Simulation summary

Experiment gives BiFeO3 (R3c) an ordered moment of 3.9 μB (for Fe, give or take 0.2, including the spin that spreads onto neighbouring oxygen, at 5 K, by inelastic neutron scattering, on a single crystal). Within DFT-LDA, rhombohedral BiFeO3 in R3c (remark: not the ground state) is found to have a maximum spin magnetic moment on a single atom of 3.266 μB.
tetragonal HfO$_4$V in I-4m2 was studied in AM05, where its maximum spin magnetic moment on a single atom equals 0.993 μB.
TbAl4 in Imma was studied in r²SCAN, where its maximum spin magnetic moment on a single atom equals 6.049 μB.
Within r2SCAN+rVV10, monoclinic Li$_4$Mn$_3$Nb$_3$O$_{16}$Te$_2$ in Cm (remark: not the ground state) is found to have a maximum spin magnetic moment on a single atom of 4.098 μB.